Within LDA, rock salt tin selenide (Fm-3m) (uniaxially strained by +0.75% along [001]) (remark: without LO-TO splitting) is found to have a top optical phonon of 53 cm-1. rubidium hexafluoroarsenate (RbAsF6) (R-3) was studied in PBEsol, where its computed band gap equals 5.40 eV. Within LAK, AlMo2W (Ama2) (uniaxially strained by +2.4% along [001]) is found to have a volume of 15.9 Å³/atom. Within PBEsol, Hf2VRu (P4/mmm) is found to have a volume of 16.7 Å³/atom. Within PBE+U, Ti3Eu4O10 (I4/mmm) is found to have a net moment of 1.65 μB/atom. Within PET-OMAD-S (machine-learned potential), ordered Mg0.5Zn0.5Cu3 (P4/mmm) (remark: without LO-TO splitting) is found to have a top optical phonon of 310 cm-1. VCo3AsO8 (C2/m) was studied in PBE+U, where its volume equals 11.3 Å³/atom. Ta2NbN3 (P-6) (-1% biaxial strain in the (10-10) plane) was studied in LDA (remark: doubtful), where its density of states within about 0.2 eV of the Fermi level equals 0.107 states/eV per atom. MoNbTa2C4 (Cm) (+0.8% biaxial strain parallel to (001)) was studied in PBE, where its longest distance from C to its first shell of neighbours equals 2.306 Å and its strain normal to the (001) plane equals -0.443 %. Within r2SCAN, PdPtIr2Si4 (Pm) (+1.6% (001) biaxial strain, out-of-plane dimension fixed) is found to have a density of states within about 0.2 eV of the Fermi level of 0.152 states/eV per atom, an energy relative to the unstrained cell of 10.58 meV/atom and a mean in-plane stress, positive in tension of 6.962 GPa. CsFe2SiAs (I4mm) (+1.5% biaxial strain in the (001) plane) was studied in PET-OMat-S (machine-learned potential) (remark: doubtful: it relaxed to a cell whose proportions differ from the given one's by over 8%), where its energy relative to the unstrained cell equals 0.426 meV/atom and its mean in-plane stress, positive in tension equals 0.208 GPa. CoFeB2 (P21/m) (uniaxially strained by +3% along [100]) was studied in PBE, where its net moment equals 0.25 μB/atom. wurtzite AlN (P63mc) (-2.4% uniaxial strain along [11-20]) was studied in PBEsol (remark: without LO-TO splitting), where its top optical phonon equals 723 cm-1. In the lab, AlN (F-43m) shows a highest zone-centre phonon of 646 cm⁻¹ (film, infrared spectroscopic ellipsometry). Within PBEsol, A-type Y2O3 (P-3m1) is found to have a lowest optical phonon at the zone centre (negative if imaginary) of 140.1 cm⁻¹ and a mean electronic relative permittivity of 4.503. When Y2O3 (Ia-3) is measured, the electronic permittivity is 3.72 (square of refractive index). titanium monosilicide (TiSi) (Cmmm) (-4.5% (001) biaxial strain, out-of-plane dimension fixed) was studied in optB88-vdW, where its density of states within about 0.2 eV of the Fermi level equals 0.517 states/eV per atom, its energy relative to the unstrained cell equals 55.01 meV/atom and its mean in-plane stress, positive in tension equals -14.90 GPa. Within r2SCAN, HfNbC2 (P4/mmm) is found to have a volume of 11.8 Å³/atom. Within PBE, PdAu3 (C2/m) (+2.4% biaxial strain in the (100) plane) (remark: doubtful) is found to have an energy relative to the unstrained cell of 8.767 meV/atom. Within PBEsol+U, AlRuLa2O6 (Fm-3m) is found to have a density of states within about 0.2 eV of the Fermi level of 0.429 states/eV per atom. Within r2SCAN+D3(BJ), Mg3H4O5 (P-3m1) (uniaxially strained by -1% along [1-100]) is found to have a mean transverse strain of 0.201 %. zircon-type LuVO4 (I41/amd) was studied in PBE (remark: without LO-TO splitting), where its top optical phonon equals 883 cm-1. In the lab, LuVO4 (I41/amd) shows a highest zone-centre phonon of 900 cm⁻¹ (single crystal, polarized micro-Raman spectroscopy). BiFeO3 (P4mm) (+1.6% biaxial strain in the (001) plane) was studied in mBJ, where its largest spin moment on one atom equals 3.989 μB. In experiments on unstrained BiFeO3 (R3c), the ordered moment is 3.8 μB (for Fe, approximate). Within r2SCAN, CoIn2F4 (I4/mmm) is found to have an energy of formation of -1.89 eV/atom. Sn2NbHfO8 (P-4m2) was studied in PBEsol (remark: doubtful), where its density of states within about 0.4 eV of the Fermi level equals 0.246 states/eV per atom. calcium hafnate (CaHfO3) (Pm-3m) (constrained to the CaTiO3 lattice) was studied in PBEsol, where its mean distance to the nearest neighbour equals 2.081 Å and its mean distance from the Hf site to its 6 nearest neighbours equals 1.922 Å. Within PBEsol, ZnPtF6 (R-3) is found to have a hole mass (harmonic mean over directions) of 3.213 m_e. SnTiBa2O6 (P4/mmm) (uniaxially strained by -0.75% along [100]) was studied in PBEsol (remark: doubtful), where its mean electron mass equals 0.65 m_e. Within PBEsol, GeSi2 (Cm) (+1% uniaxial strain along [100]) is found to have a longest distance from Ge to its first shell of neighbours of 2.470 Å and a mean transverse strain of -0.229 %. YTi4Cu3O12 (Im-3) was studied in PBE, where its density of states within about 0.4 eV of the Fermi level equals 0.199 states/eV per atom and its largest spin moment on one atom equals 0.425 μB. Within revPBE, ordered In0.4Sc0.6N (C2/m) is found to have a mean electron mass of 0.56 m_e. cubic perovskite cesium calcium chloride was studied in HSEsol, where its computed smallest direct gap equals 6.707 eV. HfLi4CO6 (C2) (at 16 GPa) was studied in GLLB-SC, where its computed band gap equals 7.41 eV. Within MACE-MPA-0 (machine-learned potential), V3Zr2N5 (R-3m) is found to have an elastic constant C44 of 123.7 GPa, a Poisson's ratio (Hill average) of 0.313, a longitudinal speed of sound in a polycrystal of 7.609 km/s, a transverse speed of sound in a polycrystal of 3.967 km/s and an elastic Debye temperature of 610.5 K.